Simulation summary

MgY2GeO6 in R3 was studied in r2SCAN, where its bulk modulus B0 equals 127 GPa.
Within r2SCAN, Fe2La3Sb6 in Cmme is found to have a largest site-resolved magnetic moment of 3.07 μ_B, a magnetisation μ0M of 0.00 T, a magnitude of the spin polarisation of the Fermi-level density of states of 0.00 % and an energetic preference for ferromagnetism over the lowest-lying alternative ordering of -18 meV per magnetic atom.
The (151) surface of Sc2Hf3B2C4 in Cmcm was studied in r2SCAN, where its surface formation energy equals 2.1 J/m^2.
Ge4Te5 in P-3m1 was studied in r2SCAN+rVV10, where its ρ_calc equals 6.29 g/cm^3, its ΔE vs. competing phases equals 27 meV/atom, its crystal binding energy relative to isolated atoms equals 3.21 eV atom⁻¹ and its Fermi-level density of states equals 0.58 per eV per atom.
Within r2SCAN, Ti3Pb7O7I12 in P-3 is found to have a bulk modulus B0 of 13 GPa.
SnNiO3 in R3c was studied in HSE06, where its largest site-resolved magnetic moment equals 1.70 μ_B, its magnetisation μ0M equals 0.00 T and its energetic preference for ferromagnetism over the lowest-lying alternative ordering equals -15 meV per magnetic atom.
Within r2SCAN, Al2CaTe4 in I422 is found to have a ρ_calc of 4.47 g/cm^3, a ΔE vs. competing phases of 37 meV/atom and a crystal binding energy relative to isolated atoms of 3.54 eV atom⁻¹.
Ni12Zn7GdO31F in Cm was studied in r2SCAN+U, where its volume per atom equals 10 Å^3/atom.
Within r2SCAN, NbO5As in P2_1/c is found to have a bulk modulus B0 of 46 GPa.
Mn5Si2 in P41212 was studied in r2SCAN, where its volume per atom equals 13 Å^3/atom. Experiment gives it a volume of 12.35 Å³/atom (diffraction).
tetragonal Nb4N3 was studied in r2SCAN, where its volume per atom equals 12 Å^3/atom.
Within r2SCAN, Zn3Ga3O8 in R-3m is found to have a volume per atom of 10 Å^3/atom.
Within r2SCAN, NiPd4InAs in P4/mmm is found to have a G-modulus of 57 GPa and a tensile modulus of 153 GPa.
The (001) facet of Hf7Ge8 in P2_1 was studied in the study of adsorption in HSE06 (starting from r2SCAN's structures), where its H adsorption energy (HSE06) equals -0.58 eV, its N adsorption energy (HSE06) equals -1.07 eV and its HSE06 adsorption energy of H relative to that of N equals 0.50 eV.
Ga2Ta6NaC5 in P3m1 was studied in r2SCAN, where its ΔHf equals -0.5 eV atom⁻¹.
VAl38N39 in P31m was studied in r2SCAN, where its ΔE vs. competing phases equals 39 meV/atom.
The (100) facet of CoSc3Sb2 in Pnma was studied in r2SCAN, where its electron work function equals 3.9 eV.
SnPbI6 in P-3m1 was studied in r2SCAN, where its high-frequency dielectric constant ε∞ (r2SCAN) equals 4.41.
Within r2SCAN, V12O19 in P-1 (remark: the magnetic order is undecided) is found to have a largest site-resolved magnetic moment of 1.45 μ_B, a magnetisation μ0M of 0.00 T, a magnitude of the spin polarisation of the Fermi-level density of states of 7 % and an energetic preference for ferromagnetism over the lowest-lying alternative ordering of -8 meV per magnetic atom.
BeAu9Cu2 in Cmcm was studied in r2SCAN, where its ΔHf equals 0.0 eV atom⁻¹.
scheelite-type VYO4 was studied in r2SCAN, where its volume per atom equals 12 Å^3/atom. Experiment gives VYO4 (I41/amd) a volume of 13.28 Å³/atom (diffraction).
The (-212) facet of InPb5Cs6Br18 in P1 was studied in r2SCAN+rVV10 (remark: perhaps lowered by a distortion), where its surface formation energy equals 0.2 J/m^2.
KPbBiTeO6 in P2 was studied in r2SCAN, where its ΔHf equals -1.4 eV atom⁻¹.
Within r2SCAN, Rh2Mg2Lu in I4/mmm is found to have a volume per atom of 17 Å^3/atom.